Compound & Symmetry & System & Method & Result & lab value \\
\hline
BaSb$_{2}$O$_{4}$ & R$\bar{3}$m & - & revM06 & calculated lowest direct band-gap energy E$_{dir}$ 4.938 eV & - \\
GaMg$_{2}$AgTe$_{4}$ & I$\bar{4}$2m & - & DFT (r2SCAN) & calculated lowest direct band-gap energy E$_{dir}$ 1.730 eV & - \\
Al$_{4}$As$_{3}$Sb & P3m1 & keeping the Ga$_{4}$As$_{3}$Sb lattice & B1WC & calculated lowest direct band-gap energy E$_{dir}$ 1.429 eV & - \\
RhAg$_{2}$KF$_{6}$ & R$\bar{3}$ & - & sX-LDA & calculated lowest direct band-gap energy E$_{dir}$ 4.318 eV & - \\
Ga$_{2}$CuAgO$_{4}$ & P$\bar{6}$m2 & -3.6% biaxial strain in (0001), no Poisson relaxation & hybrid DFT (HSE06) & calculated lowest direct band-gap energy E$_{dir}$ 3.331 eV; strain-induced change in total energy 35.20 meV atom⁻¹; direction-averaged in-plane stress σ$_{ip}$ (positive for tension) -14.78 GPa & - \\
RhAg$_{2}$CsF$_{6}$ & R$\bar{3}$ & - & sX-LDA & calculated lowest direct band-gap energy E$_{dir}$ 4.389 eV & - \\
Ga$_{2}$Na$_{2}$Se$_{3}$Te & C2 & - & optB88-vdW & calculated lowest direct band-gap energy E$_{dir}$ 1.675 eV & - \\
CdKSbCl$_{6}$ & P312 & - & HISS+SOC & calculated lowest direct band-gap energy E$_{dir}$ 4.386 eV & - \\
Bi$_{3}$O$_{4}$I & P4/mmm & - & DFT (r2SCAN) & calculated lowest direct band-gap energy E$_{dir}$ 2.182 eV & - \\
MgZn5Se6 & P3m1 & on the lattice of MgZn5S6 & DD-r2SCANH & calculated lowest direct band-gap energy E$_{dir}$ 3.724 eV & - \\
Zn$_{4}$CaS$_{4}$Se & R3m & - & hybrid DFT (HSE06) & calculated lowest direct band-gap energy E$_{dir}$ 2.575 eV & - \\
GaYCO & R$\bar{3}$m & under uniaxial strain of -4.5% in the [1$\bar{1}$00] direction, other dimensions fixed & hybrid DFT (HSE06) & calculated lowest direct band-gap energy E$_{dir}$ 2.340 eV & - \\
calcium dioxide (CaO$_{2}$) & C2/c & - & hybrid DFT (HSE06) & calculated lowest direct band-gap energy E$_{dir}$ 5.209 eV & - \\
Zn$_{3}$Cd$_{2}$STe$_{4}$ & R3m & - & hybrid DFT (HSE06) & calculated lowest direct band-gap energy E$_{dir}$ 1.057 eV; directional harmonic mean hole mass ⟨1/m$_{h}$*⟩⁻¹ 0.276 m_e & - \\
IrKSe$_{2}$ & R$\bar{3}$m & - & DFT (LDA) & calculated lowest direct band-gap energy E$_{dir}$ 1.019 eV & - \\
NaYO2 & P63/mmc & +1% uniaxial strain along [11-20] & WC & calculated lowest direct band-gap energy E$_{dir}$ 3.983 eV & - \\
Al$_{2}$RbKSe$_{4}$ & Pm & keeping the KRbAl$_{2}$S$_{4}$ lattice & HISS+SOC & calculated lowest direct band-gap energy E$_{dir}$ 4.445 eV & - \\
InSc$_{3}$N$_{4}$ & I4/mmm & uniaxial strain ε = -2% along [001] & DFT (r2SCAN) & calculated lowest direct band-gap energy E$_{dir}$ 1.072 eV & - \\
2H-AlAuO$_{2}$ & - & - & hybrid DFT (HSE06) & calculated lowest direct band-gap energy E$_{dir}$ 2.658 eV & - \\
In$_{2}$MgGeN$_{4}$ & I$\bar{4}$2m & -1.5% (100) biaxial strain & hybrid DFT (HSE06) & calculated lowest direct band-gap energy E$_{dir}$ 2.003 eV; strain-induced change in total energy 3.902 meV atom⁻¹; direction-averaged in-plane stress σ$_{ip}$ (positive for tension) -3.140 GPa & - \\
AgScO$_{2}$ & P6$_{3}$/mmc & external pressure of 8 GPa & mTASK & calculated lowest direct band-gap energy E$_{dir}$ 3.891 eV & - \\
SnLa$_{2}$MgO$_{6}$ & R$\bar{3}$ & uniaxial strain ε = +1.6% along [0001] & hybrid DFT (HSE06) & calculated lowest direct band-gap energy E$_{dir}$ 6.161 eV; strain-induced change in total energy 2.123 meV atom⁻¹; uniaxial stress (+ tensile, − compressive) 3.286 GPa & - \\
cubic BAs & F-43m & +1% uniaxial strain along [001] & DSH & calculated lowest direct band-gap energy E$_{dir}$ 4.101 eV & unstrained BAs (zinc blende, F-43m): smallest direct gap 4.12 eV (300 K, spectroscopic ellipsometry) \\
Al$_{3}$NPAs & P3m1 & - & CAM-B3LYP & calculated lowest direct band-gap energy E$_{dir}$ 3.059 eV & - \\
aluminium monoxycarbide (Al$_{2}$CO) & R$\bar{3}$m & +0.75% (10$\bar{1}$0) biaxial strain & evGW0@PBEsol & calculated lowest direct band-gap energy E$_{dir}$ 1.899 eV & - \\
Mg2SiO4 & P-3m1 & +2.4% uniaxial strain along [1-100] & DFT (LDA) & calculated lowest direct band-gap energy E$_{dir}$ 4.667 eV & unstrained Mg2SiO4 (forsterite, olivine, Pnma): band gap 8.8 eV (approximate) \\
chalcopyrite AgGaS2 & I-42d & -1.5% biaxial strain in the (001) plane & hybrid DFT (HSE06) & calculated lowest direct band-gap energy E$_{dir}$ 2.251 eV & unstrained AgGaS2 (I-42d): band gap 2.62 eV (298 K) \\
PbIrScMg & F$\bar{4}$3m & - & hybrid DFT (HSE06) & calculated lowest direct band-gap energy E$_{dir}$ 0.669 eV & - \\
CaAu2F8 & C2/m & - & rVV10 & calculated lowest direct band-gap energy E$_{dir}$ 1.864 eV & - \\
Pb4Se3Te & Imm2 & - & evGW0@PBEsol & calculated lowest direct band-gap energy E$_{dir}$ 1.399 eV & - \\
ScSr$_{2}$SbO$_{6}$ & C2/m & - & GW (G0W0 from HSE06) & calculated lowest direct band-gap energy E$_{dir}$ 6.832 eV & - \\
Bi$_{2}$Sr$_{4}$O & I4/mmm & - & hybrid DFT (HSE06) & calculated lowest direct band-gap energy E$_{dir}$ 1.617 eV & - \\